First-principles data

Within HSE06, YSc2N3 (P-3m1) (-1.6% uniaxial strain along [1-100]) (remark: doubtful: the step to a band edge, which was taken from another method's bands, may not hold here) is found to have a calculated direct band gap of 1.756 eV.

F8 Hf1 Sn1 (P2) was studied in PBE+D3(BJ), where its F-site bond distance averaged over the first neighbor shell equals 2.067 Å.

Measurements on InAs (F-43m) find a volume of 27.79 Å³/atom (diffraction). Within r²SCAN, B1 indium monoarsenide is found to have a mean atomic volume of 22.9 Å³/atom.

As measured, unstrained AuAgTe4 (P2/c) has a highest zone-centre phonon of 158 cm⁻¹ (300 K, polarized Raman). Within r²SCAN, sylvanite AuAgTe4 (+1.5% strain along the [010] axis, no transverse cell relaxation) (remark: without LO-TO splitting) is found to have a maximum zone-center phonon frequency (no LO-TO splitting) of 169 cm^-1.

Within PBE, tantalum monophosphide (TaP) (P-6m2) is found to have a mean atomic volume of 16.0 Å³/atom.

Within r²SCAN, hexagonal Mg2Ni ((11-20) biaxial strain, ε = +1%) is found to have an electronic density of states near the Fermi level (within about 0.4 eV) of 0.483 states/eV per atom.

ordered RuCl1.5Br1.5 (Amm2) was studied in rev-vdW-DF2, where its electronic density of states near the Fermi level (within about 0.2 eV) equals 0.721 states/eV per atom.

Within LAK, S5 Ta2 (Cmmm) (external pressure of 3 GPa) is found to have an electronic density of states near the Fermi level (within about 0.2 eV) of 0.422 states/eV per atom.